Calculated properties

With hybrid DFT (HSE06), we obtain for LaAuO2 (lanthanum gold oxide) in R-3m a theoretical min. direct gap of 3.860 eV. Calculations on scandium(III) selenide in C2/c with DFT (PBEsol) yield a theoretical min. direct gap of 0.673 eV. As measured, Sc2Se3 (Fddd) has a band gap of 2.13 eV. Calculations on AgAlS2 in P3m1 (-1.6% biaxial strain in the (11-20) plane) with DFT (r2SCAN) yield a theoretical min. direct gap of 2.574 eV. In experiments on unstrained AgAlS2 (I-42d), the band gap is 3.19 eV (single crystal, 300 K, thermoreflectance). With TASK, we obtain for ZnAlGaSe2STe in P1 a theoretical min. direct gap of 3.025 eV. Calculations on AlBN2 in R3m with DD-r²SCANH yield a theoretical min. direct gap of 6.010 eV. Calculations on Cd6S3Se2Te in P31m with DFT (r2SCAN) yield a theoretical min. direct gap of 1.025 eV. Calculations on ordered LaHf0.5Zr0.5NO2 in C2 with rev-vdW-DF2 yield a theoretical min. direct gap of 2.514 eV. Calculations on CsGeI6Sb in P312 (at a pressure of 4 GPa) with PBE0 yield a theoretical min. direct gap of 3.390 eV. Calculations on ordered Sn0.25Si0.75 in P-4m2 (uniaxially strained by +3% along [100], zero transverse strain) with hybrid DFT (HSE06) yield a theoretical min. direct gap of 0.764 eV. Calculations on phenacite-type germanium nitride (applied [1-100]–[11-20] shear of +3.6%) with CAM-B3LYP yield a theoretical min. direct gap of 6.935 eV. With hybrid DFT (HSE06), we obtain for AuBS2 in I-42d a theoretical min. direct gap of 2.740 eV and a directionally averaged hole effective mass (harmonic mean) of 0.655 mₑ. With hybrid DFT (HSE06), we obtain for Al6As3GaP4 in R3m a theoretical min. direct gap of 2.490 eV.